First-principles data

At the AM05 level, ordered Cd0.25Zn0.75O in I-42m, #121 shows a calculated band gap of 0.44 eV. Experiment gives Cd0.25Zn0.75O (alloy, P63mc) a band gap of 2.46 eV (film, near-band-edge luminescence).
At the DFT-r2SCAN level, MoCa2O5(100) surface in C2, #5 (8.6 Å thick film) shows a calculated band gap of 3.09 eV.
At the DFT-HSE06 level, NiAs-type NbS(11-20) surface in P63/mmc, #194 (9.8 Å thick film) shows a calculated band gap of 0.00 eV.
According to WC, Bi3Ca3As2PS3 in Cm, #8 has a calculated band gap of 0.99 eV.
According to DFT-HSE06, Pb2Rh in I4/mcm, #140 has a calculated band gap of 0.00 eV. As measured, it has a band gap of 0 eV (C16, a metal, no gap).
According to TPSS, alpha-ReCsO4(001) surface in I41/amd, #141 (7.3 Å thick film) has a calculated band gap of 4.46 eV.
According to DFT-HSE06, a (101) film of Ti3Ir2Pt (about 11 Å thick ({301} on the underlying tetragonal axes)) has a calculated band gap of 0.00 eV.
According to DFT-HSE06, the (001) surface of TiV2Si6 in C222 (6.4 Å film) has a calculated band gap of 0.00 eV.